Calculated properties

Calculations on Nb4S3Se5 [P3m1, trigonal] with GFN1-xTB (tight binding) yield a minimum optical phonon frequency ω_min at the Γ point (imaginary modes negative) of -40.09 cm^-1.
With EAM (force field), we obtain for PtNiCu2 [P4/mmm, tetragonal] a compression modulus of 180 GPa.
Calculations on In4GaP2Sb3 [R3m, rhombohedral] ((0001) in-plane biaxial strain of +1%) with SevenNet-l3i5+D3(BJ) (machine-learned potential) yield an atomic volume of 30.1 Å3/atom.
With LDA, we obtain for Hf4CuGa [I422, tetragonal] (remark: doubtful: it includes the strain energy of another functional's geometry) a ΔEf of -0.25 eV per atom.
With PBEsol, we obtain for BeZnS2 [I-42d] a minimum optical phonon frequency ω_min at the Γ point (imaginary modes negative) of 112.3 cm^-1, an orientationally averaged electronic relative permittivity εr,∞ of 5.784, a mean κ_lat (T = 300 K) of 21.09 W/m-K, a κL (⊥ c, 300 K) of 21.35 W/m-K, a c-axis lattice thermal conductivity at 300 K of 20.56 W/m-K and a κl,avg (300 K, no isotope scattering) of 22.41 W/m-K.
With PBEsol, we obtain for Ba2LaTaS6 [R-3, rhombohedral] (remark: doubtful) a directionally averaged hole effective mass (harmonic mean) of 0.446 m_0.
Calculations on MgLuNi2P2 [P-3m1, trigonal] with HSE06 yield an atomic volume of 15.2 Å3/atom.
With rVV10, we obtain for TlInF2 [Imma, orthorhombic] a ΔEf of -1.81 eV per atom.
With PBEsol, we obtain for HfTiTe4 [I-4m2, tetragonal] a ΔEf of -0.54 eV per atom.
Calculations on zinc-blende InP [F-43m] with HSE06 yield a calculated electronic band gap of 1.39 eV. In experiments on it, the band gap is 1.3 eV (300 K).
Calculations on SnNb2GaSb2 [P-4m2, tetragonal] with MS2 yield an average DOS within approximately ±0.2 eV of the Fermi level of 0.397 states/eV per atom.
With PET-MAD-S 1.6 (machine-learned potential), we obtain for RuPtGa2 [P4/mmm, tetragonal] a ΔEf of -0.55 eV per atom.
With PBEsol, we obtain for SrTiO3 [R-3, rhombohedral] an atomic volume of 13.0 Å3/atom. In the lab, SrTiO3 (Pm-3m) shows a volume of 11.85 Å³/atom (diffraction).
Calculations on LaMo2Si2C [P4/mmm, tetragonal] (uniaxial strain ∥ [110]: +1.6%) with PBEsol yield an average DOS within approximately ±0.2 eV of the Fermi level of 0.470 states/eV per atom, an E(ε) − E(0) of 3.218 meV per atom and an axial stress under uniaxial loading (tensile positive) of 3.946 GPa.
With HSE06, we obtain for AgCu5Sn2 [Amm2, orthorhombic] (remark: doubtful: it includes the strain energy of another functional's geometry) a ΔEf of 0.00 eV per atom.
Calculations on InAl4P3As2 [I-4m2, tetragonal] with r2SCAN yield an atomic volume of 22.4 Å3/atom.